Computed values

| compound | space group | system | method | remark | result | measured |
|---|---|---|---|---|---|---|
| MgLaRhSi2 | F222 | - | MACE-MPA-0 (machine-learned potential) | - | bulk modulus 105 GPa | - |
| SnAu₈ | #139 | - | DFT (r2SCAN) | - | volume 18.1 Å³ per atom | - |
| ZnPbTe₂ | - | neutral Te vacancy defect (v_Te) (next to 3 Pb) in a sheet, calculated in a cell of 36 atoms | HISS | doubtful | electron affinity 4.63 eV | - |
| Cd2Zn3Se5 | R3m | (11-20) surface, 6.1 Å film | SOGGA | - | electron affinity 3.94 eV | - |
| VCsSSe₂(010) slab | #2 | 6.6 Å thick | DFT (PBEsol) | - | calculated smallest direct gap 0.222 eV | - |
| Ir₃Ti(101̄0) slab | #194 | 9.5 Å thick | hybrid DFT (HSE06) | - | work function 4.34 eV | - |
| TiLi₂N₂ | #164 | neutral Ti vacancy defect (v_Ti), 45-atom supercell, referenced to the pure elements | DFT (r2SCAN) | - | formation energy 11.29 eV | - |
| ZrTl₄Se₄ | #12 | nanosheet, layer number N = 1 | hybrid DFT (HSE06) | - | ionization potential 4.90 eV | - |
| NiFe₂(001) slab | #62 | 11.3 Å thick | DFT (r2SCAN) | - | mean distance to the nearest neighbour 2.443 Å; distance between the film's outermost nuclei 10.24 Å; shortest distance between two atoms 2.377 Å | - |
| VNi2Ge | - | (010) film, about 8 Å thick (on the ordered crystal's own axes), with Pd for the outermost Ni | LDA (VWN) | - | density of states within about 0.2 eV of the Fermi level 0.773 states/eV per atom | - |
| MoWSSe₃ | #11 | nanosheet, layer number N = 1 | rev-vdW-DF2 | - | hole mass (harmonic mean over directions) 0.555 m_e | - |
| CuRaB₂O₅ | #5 | neutral B vacancy defect (v_B), 27-atom supercell, referenced to the pure elements | hybrid DFT (HSE06) | doubtful: it includes the strain energy of another functional's geometry | formation energy 10.43 eV | - |
| AlAuNb(112̄0) slab | #187 | 10.9 Å thick | r2SCAN+D3(BJ)+SOC | - | density of states within about 0.2 eV of the Fermi level 0.575 states/eV per atom | - |
| Ru6CoAg | P4/mmm | Au substituting for Co, 1 in 4 | DFT (r2SCAN) | - | substitution energy 1.01 eV | - |
| strontium metaniobate | #12 | Cl dopant on an O site (Cl_O) (site 1 of 3), substituted fraction x = 1/18 | DFT (r2SCAN) | doubtful: two programs disagree under PBEsol | largest spin moment on one atom 0.727 μB | - |
| L12 Co₃V(111) slab | - | 4.0 Å thick | MEAM (force field) | - | surface energy 2.05 J/m² | - |
| TaMoN2 | P-6m2 | (11-20) surface, 7.2 Å film | optB88-vdW | - | calculated band gap 0.00 eV | - |
| Zn₅CdS₅Se | #8 | neutral S vacancy defect (v_S) (site 2 of 5), 36-atom supercell, referenced to the pure elements | optB88-vdW | doubtful: it includes the strain energy of another functional's geometry | formation energy 3.36 eV | - |
| Zr₆B₂CS₃ | #12 | - | DFT (PBEsol) | - | bulk modulus 157 GPa | - |
| magnesia | - | - | rev-vdW-DF2 | - | volume 9.4 Å³ per atom | volume 9.35 Å³/atom (300 K, diffraction) |
| Cr₃B₂ | #127 | - | r2SCAN+rVV10 | - | density of states within about 0.4 eV of the Fermi level 0.738 states/eV per atom | - |
| InCuAg₄ | #8 | neutral H interstitial defect (Hᵢ), calculated in a cell of 36 atoms | hybrid DFT (HSE06) | - | density of states within about 0.4 eV of the Fermi level 0.216 states/eV per atom | - |
| Ga₂ZnS₂Te₂ | #1 | neutral antisite Ga on the Zn sublattice (Ga_Zn), 35-atom supercell, referenced to the pure elements | BEEF-vdW | doubtful: it includes the strain energy of another functional's geometry | formation energy 1.22 eV | - |
| Ga₂NiPtSr | #67 | - | DFT (r2SCAN) | - | density of states within about 0.4 eV of the Fermi level 0.510 states/eV per atom | - |